DFT results

Formula & Space group & experimental value & Theory & Elastic shear modulus [GPa] & Elastic modulus [GPa] \\
\hline
delta1-molybdenum mononitride & - & MoN (P63mc): shear modulus = 190 GPa (ultrasonic sound velocities) & r²SCAN & 180 & 465 \\
ZnAl2S4 & R32 & - & r²SCAN & 12 & 33 \\
Li$_{5}$Fe$_{4}$Co$_{2}$As$_{6}$ & Cmm2 & - & r²SCAN & 33 & 78 \\
TaMoCo$_{4}$ZnGa & P4/mmm & - & r²SCAN & 103 & 266 \\
AlPO$_{4}$ (aluminum phosphate) & Cc & AlPO4 (berlinite, P3121): shear modulus = 33 GPa (298 K, isotropic average, constant electric field) & r²SCAN & 17 & 45 \\
SrSc$_{2}$O$_{4}$ (strontium scandate) & Cmcm & - & r²SCAN & 86 & 217 \\
Nb$_{2}$Fe & P-3m1 & - & r²SCAN & 39 & 109 \\
Os$_{3}$O$_{5}$(OH) & Pmn2$_{1}$ & - & r²SCAN & 90 & 240 \\
Na$_{3}$Ni$_{7}$Al$_{6}$O$_{24}$ & Amm2 & - & r²SCAN & 48 & 121 \\
Y5Mo2O12 & C2/m & - & r²SCAN+rVV10 & 79 & 206 \\
SrPd$_{2}$Bi & Pmmn & - & r²SCAN+rVV10 & 17 & 46 \\
PtB (platinum monoboride) & P6$_{3}$/mmc & - & PBEsol & 54 & 151 \\
Cu$_{4}$In$_{3}$AlSe$_{8}$ & P1 & - & r²SCAN & 25 & 67 \\
ZrTi$_{3}$Cr$_{2}$Mn$_{3}$Fe$_{3}$ & P3m1 & - & r²SCAN & 78 & 191 \\
InSn$_{3}$Sb & R3m & - & r²SCAN+rVV10 & 24 & 61 \\
Cu5MgO8 & I-4m2 & - & r²SCAN+U & 65 & 174 \\
Ag(BF$_{4}$)F & P4/n & - & r²SCAN & 13 & 35 \\
Ni$_{2}$Mo$_{3}$O$_{8}$ & P6$_{3}$mc & - & r²SCAN+U & 63 & 170 \\
RhPtZn$_{2}$ & P4/mmm & - & r²SCAN & 75 & 201 \\
Zr$_{6}$MnTe$_{2}$ & P-62m & - & r²SCAN & 53 & 136 \\
La$_{5}$CuTi$_{3}$O$_{15}$ & P3c1 & - & r²SCAN+U & 80 & 205 \\
Nb$_{2}$V$_{4}$InSn & Amm2 & - & r²SCAN & 75 & 189 \\
ThFe$_{6}$Ni$_{6}$ & P4/nmm & - & r²SCAN & 77 & 198 \\
VPd$_{6}$Tl & Fm-3m & - & r²SCAN & 50 & 135 \\
Co$_{3}$Cu$_{5}$ & R-3m & - & PBEsol & 76 & 202 \\
Hf$_{17}$Pd$_{6}$Cu$_{2}$ & I4/mmm & - & PBEsol & 57 & 151 \\
AlAsO4 & Cmmm & - & r²SCAN+rVV10 & 162 & 397 \\
Ba$_{3}$Ni$_{2}$SeO$_{9}$ & P3m1 & - & r²SCAN+U & 48 & 125 \\
Mn$_{2}$Si$_{3}$O$_{8}$ & P-4 & - & r²SCAN & 30 & 75 \\
Fe$_{3}$NiPd$_{4}$Al$_{8}$ & Pm-3m & - & r²SCAN+rVV10 & 87 & 221 \\
Sc3NbFe6Al2 & P3m1 & - & r²SCAN & 76 & 187 \\
Cr2FeP3 & Pnma & - & r²SCAN & 108 & 238 \\